First-principles data

Compound; Space group; Case; Method; Remark; Result; lab value
TiGeN2O; Cm, no. 8; +1.5% shear deformation between [001] and [010]; r2SCAN meta-GGA; -; "hole mass (harmonic mean over directions) 1.371 m_e; energy relative to the unstrained cell 0.271 meV/atom; shear stress 0.414 GPa"; -
Sn3SSe2; Fmmm, no. 69; -; PET-MAD-S 1.6 (machine-learned potential); -; volume 26.5 Å³ per atom; -
NaBiO3; R3c; -; B3LYP; -; calculated band gap 1.97 eV; NaBiO3 (R-3): band gap 2.62 eV
indium gold antimonide InAu2Sb; P-6m2, no. 187; -; revPBE; -; "density of states within about 0.2 eV of the Fermi level 0.358 states/eV per atom; mean Fermi velocity 9.436 10⁵ m/s"; -
In2GaAlSb4; P3m1; -3.6% biaxial strain in the (11-20) plane; DFT (PBEsol); -; density of states within about 0.2 eV of the Fermi level 0.035 states/eV per atom; -
Ge3Si; P-6m2; -; HSE06 hybrid DFT; -; calculated band gap 0.81 eV; -
Ga2TeS; P-6m2, no. 187; (0001) in-plane biaxial strain of -0.75%; PBE+D3(BJ); -; "energy relative to the unstrained cell 1.059 meV/atom; mean in-plane stress, positive in tension -0.778 GPa"; -
Ba2ZrSnO6; P4/mmm; on the lattice of Pb2ZrSnO6; mBJ; -; electron effective mass 0.36 electron masses; -
hcp Co; P63/mmc; -1% biaxial strain in the (0001) plane; MACE-MPA-0 (machine-learned potential); -; volume 10.7 Å³ per atom; unstrained Co (P63/mmc): volume 11.08 Å³/atom (diffraction)
MgZnO2; P3m1; +2% biaxial strain in the (10-10) plane; PET-OMAD-S+D3(BJ) (machine-learned potential); -; volume 11.8 Å³ per atom; -
Ta-Nb-Bi compound TaNb3Bi4; Pmm2, no. 25; -; LAK; -; volume 24.1 Å³ per atom; -
HfSnGeSiO8; Pmmm, no. 47; -; MACE-MPA-0 (machine-learned potential); -; formation energy -2.35 eV per atom; -
CrVO4; Cmmm; -; DFT-LDA; -; magnetic moment 0.48 μB per atom; -
niobium cobalt silicide NbCoSi; P-62m, no. 189; +2.25% shear deformation between [0001] and [1-100]; r2SCAN meta-GGA; -; "density of states within about 0.2 eV of the Fermi level 0.752 states/eV per atom; energy relative to the unstrained cell 3.259 meV/atom; shear stress 3.502 GPa"; -
KNbO3; Pm-3m; +2% biaxial strain in the (001) plane; DFT (PBE); -; "energy relative to the unstrained cell 12.38 meV/atom; mean in-plane stress, positive in tension 7.571 GPa"; -
lead cadmium fluoride PbCdF4; P4/mmm, no. 123; [110] axis strained uniaxially by -1.5%; PW91; -; calculated band gap 2.98 eV; -
hafnium palladium silicide HfPdSi; Pnma, no. 62; P = 10 GPa; PET-MAD-S 1.6+D3(BJ) (machine-learned potential); without LO-TO splitting; highest zone-center phonon 405 cm⁻¹; -
TlInS2-III; -; (11-20) in-plane biaxial strain of +2%; MACE-MPA-0 (machine-learned potential); -; "energy relative to the unstrained cell 4.476 meV/atom; mean in-plane stress, positive in tension 1.418 GPa"; -
alpha-BeO; -; +2.25% shear deformation between [0001] and [11-20]; DFT (PBE); -; "energy relative to the unstrained cell 2.385 meV/atom; shear stress 3.588 GPa"; -
cubic PbHfO3; Pm-3m, no. 221; -; r2SCAN meta-GGA; doubtful; hole mass (harmonic mean over directions) 0.500 m_e; -
scandium barium tantalum oxide ScBa2TaO6; Pmm2, no. 25; -; SevenNet-l3i5 (machine-learned potential); -; formation energy -3.13 eV per atom; -
Ti2Mo2SeTe7; P3m1, no. 156; (0001) in-plane biaxial strain of -2.4%; rev-vdW-DF2; -; "density of states within about 0.4 eV of the Fermi level 0.555 states/eV per atom; energy relative to the unstrained cell 10.87 meV/atom; mean in-plane stress, positive in tension -2.689 GPa"; -
Ru-Rh compound Ru2Rh; Immm, no. 71; -; DFT (PBE); -; calculated band gap 0.00 eV; -
tantalum niobium carbide Ta5NbC6; P-6, no. 174; -; DFT (PBE); -; "density 12.09 g/cm³; mean distance to the nearest neighbour 2.171 Å; lattice constant a 5.302 Å; lattice constant c 6.036 Å; mean distance from the C site to its 5 nearest neighbours 2.196 Å"; -